Task: estimate the PBEsol+D3(BJ) result for rhombohedral MgSnO₃ (magnesium metastannate) (space group R32).
Answer: average volume per atom 11 Å³/atom

Q: What does PBEsol give for rhombohedral Ba₂La₂ZnW₂O₁₂ (space group R3̄)?
A: The average volume per atom is 13 Å³/atom.

Task: estimate the r2SCAN result for SnTe (space group P63/mmc).
Answer: average volume per atom 33 Å³/atom
Experiment gives SnTe (Fm-3m) a volume of 31.45 Å³/atom (diffraction).

Q: What does HSE06 give for orthorhombic Ta₃NbW₂Ag₂ (space group Pmm2)?
A: The average volume per atom is 17 Å³/atom.

Task: estimate the PBEsol result for Rb2FeF5 (space group P4/mmm) (-1.5% uniaxial strain along [001]).
Answer: average volume per atom 19 Å³/atom
Measurements on unstrained Rb2FeF5 (Pnma) find a volume of 16.48 Å³/atom (diffraction).

Task: estimate the MACE-MPA-0+D3(BJ) (machine-learned potential) result for rhombohedral CdHg₂Zn₂Te₅ (space group R3m).
Answer: average volume per atom 32 Å³/atom

Q: What does rev-vdW-DF2 give for trigonal Sb₄S₃Se₂Te (space group P3m1) (under uniaxial strain of -0.75% in the [11̄00] direction)?
A: The average volume per atom is 27 Å³/atom.

Task: estimate the PBEsol result for orthorhombic TaNbS₅ (space group Immm).
Answer: average volume per atom 24 Å³/atom